Computed values

Formula; Space group; expt.; Functional; Remark; Result
rhombohedral IrNb3(PO4)6; R3; -; HSE06 hybrid DFT; -; "ε∞ 3.34; index of refraction 1.83; birefringence δ 0.028; sub-bandgap reflectance 0.086; electronic polarizability 49.8 Å³ per formula unit"
Rb2CuCl4·2H2O; P42/mnm; refractive index 1.621 (at 589 nm, along c, grain immersion in white light); r2SCAN and HSE06; has imaginary modes; "ε∞ 2.64; index of refraction 1.63; birefringence δ 0.014; sub-bandgap reflectance 0.057; electronic polarizability 19.7 Å³ per formula unit; highest infrared-active longitudinal optical mode frequency 3437 cm^-1"
La3MnS6; Cmc21; -; HSE06 hybrid DFT; -; "ε∞ 6.86; index of refraction 2.62; birefringence δ 0.396; sub-bandgap reflectance 0.200; electronic polarizability 40.9 Å³ per formula unit"
BaMn2V2O8; R-3; -; r2SCAN+U and HSE06; -; "ε∞ 4.09; ε0 − ε∞ 8.01; index of refraction 2.02; birefringence δ 0.073; sub-bandgap reflectance 0.114; electronic polarizability 21.0 Å³ per formula unit"
monoclinic MnSn5Se6 (manganese tin selenide); C2/m; -; HSE06 hybrid DFT; -; "ε∞ 22.0; index of refraction 4.69; birefringence δ 0.189; sub-bandgap reflectance 0.420; electronic polarizability 64.7 Å³ per formula unit"
trigonal Mn2TiO6 (manganese titanium oxide); P-31m; -; r2SCAN+U and HSE06; -; "ε∞ 7.55; ε0 − ε∞ 36.0; index of refraction 2.75; birefringence δ 0.147; sub-bandgap reflectance 0.218; electronic polarizability 14.0 Å³ per formula unit"
tetragonal HgBeSe2 (mercury beryllium selenide); P-4m2; -; r2SCAN meta-GGA; -; "ε∞ 8.15; ε0 − ε∞ 9.09; index of refraction 2.86; birefringence δ 0.072; sub-bandgap reflectance 0.232; electronic polarizability 15.3 Å³ per formula unit"
tetragonal Ag2SiP2; I-42d; -; r2SCAN meta-GGA; -; "ε∞ 12.4; ε0 − ε∞ 1.76; index of refraction 3.53; birefringence δ 0.010; sub-bandgap reflectance 0.312; electronic polarizability 17.4 Å³ per formula unit"
orthorhombic GaTaO4 (gallium tantalum oxide); Pnc2; -; r2SCAN meta-GGA; -; "ε∞ 4.70; ε0 − ε∞ 18.1; index of refraction 2.17; birefringence δ 0.097; sub-bandgap reflectance 0.136; electronic polarizability 8.42 Å³ per formula unit"
rhombohedral Mg3In2S6 (magnesium indium sulfide); R3; -; HSE06 hybrid DFT; -; "ε∞ 4.39; index of refraction 2.09; birefringence δ 0.000; sub-bandgap reflectance 0.125; electronic polarizability 33.9 Å³ per formula unit"
cubic antiperovskite Ca3PN; -; -; r2SCAN meta-GGA; -; "ε∞ 7.35; ε0 − ε∞ 34.4; index of refraction 2.71; birefringence δ 0.000; sub-bandgap reflectance 0.213; electronic polarizability 16.8 Å³ per formula unit"
tetragonal La4YN5 (lanthanum yttrium nitride); I4; -; HSE06 hybrid DFT; -; "ε∞ 7.97; index of refraction 2.82; birefringence δ 0.242; sub-bandgap reflectance 0.227; electronic polarizability 30.0 Å³ per formula unit"